1. CuTiO3 (P-1), F_O defect (site 3 of 3), on 1 of 18 sublattice sites: r2SCAN+D3(BJ) (remark: doubtful) cell spin magnetic moment 0.360 μ_B, max. atomic spin moment m_s 0.622 μ_B
2. La2Ag3GaAl4 (P-4m2), neutral Al vacancy (site 3 of 3), 30-atom cell, from the pure elements: r2SCAN+SOC (remark: doubtful: it includes the strain energy of another functional's geometry) defect formation energy 1.54 eV
3. Ag2GeSTe2(100) (Cmc21), thickness t = 13.0 Å: hybrid DFT (HSE06) calculated smallest direct gap 1.195 eV
4. RaSnF6 (R-3), Li_i⁰ defect, 24-atom cell, chemical potentials of the pure elements: DFT (PBEsol) defect formation energy -0.74 eV
5. LaYGaAl (F-43m), Zn_Al defect, on 1 of 16 sublattice sites: DFT (PBEsol) density of states within about 0.4 eV of the Fermi energy 0.524 states/eV per atom
6. rock-salt TaC(001), thickness t = 6.7 Å: r2SCAN+rVV10 work function φ 3.55 eV [expt.: work function 4.3 eV ((001) face, experiment quoted from Aizawa)]
7. reidite (ZrSiO4) (I41/a), Pt_Zr defect, on 1 of 4 sublattice sites: hybrid DFT (HSE06) calculated largest energy gap near the Fermi level 3.589 eV, calculated energy gap between occupied and unoccupied states 3.589 eV [expt.: undoped ZrSiO4 (I41/amd): band gap 7.1 eV (estimate from synchrotron-excited luminescence spectra)]
8. NbIr (P21/m): optPBE-vdW (remark: doubtful: it includes the strain energy of another functional's geometry) enthalpy of formation -0.54 eV per atom
9. Pb2SnBr6 (R-3m), Pb_Br⁰ defect (site 2 of 3), 36-atom cell, chemical potentials of the pure elements: DFT (r2SCAN) (remark: doubtful: it includes the strain energy of another functional's geometry) defect formation energy 3.69 eV
10. orthorhombic CuGeO3 (Pmma), Al substituting for Cu, 1 in 8: rVV10 (remark: not the ground state) energy of substitution -5.50 eV
11. SiC (Cm), B_C defect (site 3 of 7), 14.3% B-doped: PBEsol+D3(BJ) density of states within about 0.4 eV of the Fermi energy 0.136 states/eV per atom
12. SrZnAsF(100) (P4/nmm), thickness t = 4.1 Å: vdW-DF-C09 ionization potential (IP) 4.13 eV
13. BaMgAg (I4/mmm), (100) surface, 4.7 Å film: DFT (LDA) density of states within about 0.2 eV of the Fermi energy 0.690 states/eV per atom
14. YPd2Si2, (100) film, about 8 Å thick: DFT (PBEsol) calculated band gap 0.00 eV
15. Y3AlN4 (Pm-3m): RPA@r2SCAN enthalpy of formation -1.52 eV per atom
16. SrMg2PtGe (I4mm), In_Mg defect, on 1 of 10 sublattice sites: rVV10 (remark: doubtful: it includes the strain energy of another functional's geometry) energy of substitution -0.01 eV